* SrGeN (P4/nmm): r²SCAN volume per atom 18.6 A^3/atom
* SnAuPd₂ (Fm3̄m, no. 225): PET-MAD-S 1.6 (machine-learned potential) volume per atom 17.0 A^3/atom
* BiScBa₂N₆ (P4/mmm, no. 123), 1 + 1 superlattice: HISS (remark: doubtful: the cells may be in different spin or electronic states, so their differences needn't come from the stated change) volume per atom 15.9 A^3/atom
* GaAg₃Ca₂ (R3̄m, no. 166): PET-OMat-S (machine-learned potential) volume per atom 22.1 A^3/atom
* Cd₂ScLaCs₂S₆ (C2/m, no. 12), 1 + 1 superlattice: PBEsol volume per atom 27.8 A^3/atom
* W₂C₃ (Cmcm, no. 63): PET-OMat-S (machine-learned potential) volume per atom 9.8 A^3/atom
* PbSnPt₆ (Fm3̄m, no. 225), 1 + 1 superlattice: r²SCAN volume per atom 16.8 A^3/atom
* Zn4S2SeTe (P-4m2): PBEsol volume per atom 22.0 A^3/atom
* YSiGe (P6/mmm, no. 191), 2 + 2 superlattice: PBEsol volume per atom 19.8 A^3/atom
* MoWAsPBr₂ (P3m1, no. 156), 2 + 2 superlattice: rev-vdW-DF2 volume per atom 19.8 A^3/atom
* B4 MgSe: B1WC volume per atom 25.9 A^3/atom
* ErGdB₃C₂ (Amm2, no. 38), 1 + 1 superlattice: r²SCAN volume per atom 12.1 A^3/atom
* HfZrNi2Cu2Al2 (P-3m1), 2 + 2 superlattice: r²SCAN volume per atom 14.7 A^3/atom
* In2Ga2PN2Sb (C2), 1 + 1 superlattice: MACE-MPA-0 (machine-learned potential) volume per atom 19.6 A^3/atom
* WMoTa₂N₂ (P4mm, no. 99), 1 + 1 superlattice: PBEsol volume per atom 12.2 A^3/atom
* NiIrCr (P2₁/m, no. 11): PBEsol volume per atom 11.9 A^3/atom
* VTaSi₄ (P4/nmm, no. 129), 2 + 2 superlattice: MACE-MPA-0 (machine-learned potential) volume per atom 13.6 A^3/atom
* Al₂MgSe₄ (P4̄2m, no. 111): PET-OMAD-S (machine-learned potential) volume per atom 24.8 A^3/atom
* Al₃SbTe₂ (I4/mmm, no. 139): PBEsol volume per atom 23.7 A^3/atom
* Au₂Cs₂TeSe (C2/m, no. 12), 2 + 2 superlattice: PET-OMAD-S (machine-learned potential) volume per atom 38.3 A^3/atom
* Ag₂Mg₂AsP (P4mm, no. 99), 3 + 3 superlattice: r²SCAN volume per atom 18.3 A^3/atom
* TaSi₂ (Pnma, no. 62): PBEsol volume per atom 15.1 A^3/atom [measured: TaSi2 (P6422): volume 14.47 Å³/atom (diffraction)]
* In₂Pt (Fm3̄m, no. 225): MACE-MPA-0 (machine-learned potential) volume per atom 22.7 A^3/atom [measured: volume 21.48 Å³/atom (diffraction)]
* AlN (F-43m): PET-MAD-S 1.6 (machine-learned potential) volume per atom 10.4 A^3/atom [measured: AlN (P63mc): volume 10.43 Å³/atom (diffraction)]
* cubic PbBaO₃ (Pm3̄m, no. 221): r²SCAN+rVV10 volume per atom 15.6 A^3/atom [measured: PbBaO3 (C2/m): volume 15.47 Å³/atom (diffraction)]
* LiNbO3-type ZnGeO3 (R3c): SevenNet-0 (machine-learned potential) volume per atom 10.0 A^3/atom
* Ta₂MoHfO₈ (P2/m, no. 10), 1 + 1 superlattice: r²SCAN+D3(BJ) volume per atom 12.7 A^3/atom
* NiAuCuIn (P42/mmc): PBEsol volume per atom 14.5 A^3/atom
* AuF2 (Immm): LDA volume per atom 14.5 A^3/atom
* Ag₂CaSrAsP (P3m1, no. 156), 1 + 1 superlattice: HSEsol volume per atom 22.2 A^3/atom
* Nb₂NaKO₆ (P4mm, no. 99), 1 + 1 superlattice: HSE06 volume per atom 12.6 A^3/atom
* Zn₄Eu₂Si₃Ge (Amm2, no. 38): HSE06 volume per atom 19.1 A^3/atom